compound, symmetry, system, experiment, functional, remark, result
(100) Ta3Al2 surface, "P4/mbm, no. 127", 6.9 Å thick layer, -, HISS+SOC, -, calculated band gap 0.00 eV
RhCo2Ni9, "P4/mmm, no. 123", -, -, r2SCAN+rVV10, -, electronic density of states near the Fermi level (within about 0.4 eV) 1.068 states/eV per atom; spin polarisation of the electronic states near the Fermi level -70.34 %; largest single-site spin moment (m_max) 2.052 Bohr magnetons
Na2CaSnBr6, "R3, no. 146", "mercury at the sodium position (site 2 of 2), sublattice concentration 1/6", -, DFT (r2SCAN), -, substitutional energy 3.66 eV
(101) BaScAs surface, "P4/nmm, no. 129", 15.9 Å thick layer, -, HISS, -, electronic density of states near the Fermi level (within about 0.2 eV) 0.677 states/eV per atom
Sc5Se4S, "I4/m, no. 87", "neutral scandium antisite on the selenium site, periodic cell with 30 atoms", -, r2SCAN+rVV10, -, electronic density of states near the Fermi level (within about 0.4 eV) 0.609 states/eV per atom
Al5InP2As3Sb, "Pmm2, no. 25", -, -, PET-OMAD-S (machine-learned potential), -, longitudinal sound speed in the polycrystalline material 5.361 km s⁻¹; transverse sound velocity v_t of the polycrystalline aggregate 2.946 km s⁻¹; Debye temperature derived from elastic moduli 340.2 K
Mo2FeB2, P4/mbm, "C substituting for B, 1 in 12", -, PBEsol+DMFT, -, largest long-lived d-shell local moment in the paramagnetic state 1.593 Bohr magnetons; highest instantaneous on-site magnetic moment of the d electrons 2.194 Bohr magnetons
CaPt2AuO6, "C2/m, no. 12", -, -, hybrid DFT (HSE06), -, electronic density of states near the Fermi level (within about 0.4 eV) 0.188 states/eV per atom
CsTiTe2, "C2/c, no. 15", "neutral tellurium antisite on the titanium site, 32-atom cell, μ_i = μ_i(pure element)", -, r2SCAN+D3(BJ), doubtful: it includes the strain energy of another functional's geometry, formation energy 2.72 eV
MoCrP4, "Cm, no. 8", -, -, DFT (r2SCAN), -, ΔE_f -0.42 eV/atom
MgSnBi2, "I-42d, no. 122", -, -, TPSSh, doubtful, calculated largest energy gap near the Fermi level 0.275 eV; calculated energy separation between the highest filled and lowest empty states 0.275 eV
(0001) Pt3AuSb8 surface, "R-3, no. 148", 11.3 Å thick layer, -, hybrid DFT (HSE06), doubtful: it includes the strain energy of another functional's geometry, surface energy per unit area 1.20 J m-2
MoIr2, Cmcm, "(010) surface, 14.3 Å film", -, DFT (r2SCAN), -, electronic density of states near the Fermi level (within about 0.2 eV) 0.942 states/eV per atom
TiGaAl, I41/amd, "(001) surface, 18.0 Å film", -, DFT (r2SCAN), -, surface energy per unit area 1.74 J m-2
(100) MgCu2SiS4 surface, "I-42m, no. 121", 10.8 Å thick layer, "bulk MgCu2SiS4 (Pmn21): band gap = 3.2 eV (powder, UV/Vis/NIR diffuse reflectance)", DFT (PBEsol), -, calculated E_g (direct) 1.504 eV
Ag6Cu, "R-3m, no. 166", "neutral native copper interstitial, periodic cell with 28 atoms", -, SOGGA, -, electronic density of states near the Fermi level (within about 0.4 eV) 0.266 states/eV per atom
In2PAs, "Pmn21, no. 31", "germanium at the indium position (next to 4 As), sublattice concentration 1/16", -, DD-r2SCANH, -, calculated largest energy gap near the Fermi level 0.418 eV; calculated energy separation between the highest filled and lowest empty states 0.000 eV
SrZn11, "I41/amd, no. 141", -, -, hybrid DFT (HSE06), -, electronic density of states near the Fermi level (within about 0.4 eV) 0.173 states/eV per atom
Bi5Se8, "F-43m, no. 216", -, -, HISS, -, electronic density of states near the Fermi level (within about 0.4 eV) 0.219 states/eV per atom
Zn3Mo2O9, P21/m, "Cu substituting for Zn (site 3 of 3), 1 in 6", -, DFT (LDA), -, total magnetization of the cell 1 Bohr magnetons; largest single-site spin moment (m_max) 0.617 Bohr magnetons
Li2PdTeO6, "R3, no. 146", "neutral tellurium antisite on the palladium site, 40-atom cell, μ_i = μ_i(pure element)", -, hybrid DFT (HSE06), -, formation energy -0.06 eV
Ti7AlO12, P1, -, -, SevenNet-0 (machine-learned potential), -, "isotropic shear modulus μ (Hill approximation) 56.51 GPa; E_VRH 153.7 GPa; highest Γ-point phonon frequency of the simulation cell 575.6 cm⁻¹; E_mix (ref. Al2O3 and Ti2O3, both Pbcn) 21.73 meV atom⁻¹; Hill-averaged Poisson ratio 0.360; longitudinal sound speed in the polycrystalline material 7.544 km s⁻¹"
Hf4Bi2AsP, "P-3m1, no. 164", "neutral native phosphorus interstitial, periodic cell with 32 atoms", -, hybrid DFT (HSE06), -, electronic density of states near the Fermi level (within about 0.4 eV) 0.281 states/eV per atom
In4Al3GaN2As6, Cm, -, -, DFT (r2SCAN), -, V/N 21.7 Å^3/atom